compound, space group, system, observed, functional, remark, result
Cu₂MnSnSe₄, Amm2, -, -, GGA-PBE, -, electronic density of states near the Fermi level (within about 0.4 eV) 0.319 states/eV per atom; degree of spin polarisation around EF 27.37 %; maximum local spin moment 4.077 μ_B; ΔE relative to the I4̄2m configuration 25.21 meV atom⁻¹
Pb3Hg3STe5, Pmmm, -, -, r²SCAN, doubtful, electronic density of states near the Fermi level (within about 0.4 eV) 0.296 states/eV per atom
Sn₄S₄SeTe₃, R3m, -, -, rSCAN, -, electronic density of states near the Fermi level (within about 0.4 eV) 0.225 states/eV per atom
NbRu₃O₈, Cmmm, -4.5% [100] uniaxial strain, -, LDA, -, electronic density of states near the Fermi level (within about 0.4 eV) 0.582 states/eV per atom
Na2MoO3, C2/m, -, -, GGA-PBEsol, -, electronic density of states near the Fermi level (within about 0.4 eV) 0.354 states/eV per atom
IrAl₅, R3̄c, "+1.6% (0001) biaxial strain, out-of-plane dimension fixed", -, GGA-PBE, -, electronic density of states near the Fermi level (within about 0.4 eV) 0.437 states/eV per atom
NbSSe, P3m1, -, -, LDA, doubtful, electronic density of states near the Fermi level (within about 0.4 eV) 0.698 states/eV per atom
ZrNbRu₂Si₂, Pm, -, -, WC, -, electronic density of states near the Fermi level (within about 0.4 eV) 0.627 states/eV per atom
MoReTe₄, P3̄m1, -, -, GGA-PBE, -, electronic density of states near the Fermi level (within about 0.4 eV) 0.459 states/eV per atom; degree of spin polarisation around EF 26.84 %; maximum local spin moment 0.685 μ_B
MgGePb₂N₄, Ama2, -, -, optB88-vdW, -, electronic density of states near the Fermi level (within about 0.4 eV) 0.275 states/eV per atom; ΔE relative to the I4̄ configuration 24.67 meV atom⁻¹
spinel GeFe₂O₄, -, -1.6% [111] uniaxial strain, "GeFe2O4 (Fd-3m): ordered moment 4.05 μB (for Fe, the largest amplitude of a modulated moment, at 1.8 K, by neutron diffraction, on a powder)", GGA-PBE, -, electronic density of states near the Fermi level (within about 0.4 eV) 0.482 states/eV per atom; degree of spin polarisation around EF -98.96 %; maximum local spin moment 3.586 μ_B; strain-induced change in total energy 0.973 meV atom⁻¹; stress along the uniaxial loading direction (positive for tension) -1.836 GPa
CoNi₃Si₈, C2/m, (100) plane strained biaxially by +2%, -, r²SCAN, -, electronic density of states near the Fermi level (within about 0.4 eV) 0.187 states/eV per atom
TeSe, P4/mmm, -, -, LDA, -, electronic density of states near the Fermi level (within about 0.4 eV) 0.605 states/eV per atom
NbSn₂, Fddd, -, -, vdW-DF2, -, electronic density of states near the Fermi level (within about 0.4 eV) 0.529 states/eV per atom
Mo2C, Fd-3m, -, -, GGA-PBEsol, -, electronic density of states near the Fermi level (within about 0.4 eV) 0.560 states/eV per atom
Pb₃P₂As₄Cl₄, P3m1, -, -, rev-vdW-DF2, -, electronic density of states near the Fermi level (within about 0.4 eV) 0.202 states/eV per atom
MnCoSi, Pnma, -, "ordered moment 2.6 μB (for Mn, 4.2 K, neutron diffraction)", GGA-PBEsol, -, electronic density of states near the Fermi level (within about 0.4 eV) 0.736 states/eV per atom; degree of spin polarisation around EF -18.18 %; maximum local spin moment 2.718 μ_B
HfZrN₂, Amm2, -, -, GGA-PBE, -, electronic density of states near the Fermi level (within about 0.4 eV) 0.261 states/eV per atom
NbW₃Se₄Te₄, Pm, -, -, PBE+D3(BJ), doubtful, electronic density of states near the Fermi level (within about 0.4 eV) 0.315 states/eV per atom
RuCo2NiSi8, C2/m, at 12 GPa, -, MS2, -, electronic density of states near the Fermi level (within about 0.4 eV) 0.308 states/eV per atom
Zr₅AsPTe₄, R3m, -, -, PBE+D3(BJ), -, electronic density of states near the Fermi level (within about 0.4 eV) 0.329 states/eV per atom
Hf3NbO8, Pmm2, -, -, GGA-PBEsol, doubtful, electronic density of states near the Fermi level (within about 0.4 eV) 0.307 states/eV per atom
PtAs, P6₃/mmc, -, -, GGA-PBE, -, electronic density of states near the Fermi level (within about 0.4 eV) 0.495 states/eV per atom
Ti₄PtNi₃Si₄, Pm, "+2.4% (001) biaxial strain, out-of-plane dimension fixed", -, vdW-DF-cx, "doubtful: the average over energy may be far from the value at the Fermi level itself, and can even change the other way", electronic density of states near the Fermi level (within about 0.4 eV) 0.564 states/eV per atom